## alpha-MnTe (#194)
r2SCAN+rVV10 results
mean atomic volume: 24.0 Å³/atom
experiment: volume = 24.89 Å³/atom (diffraction)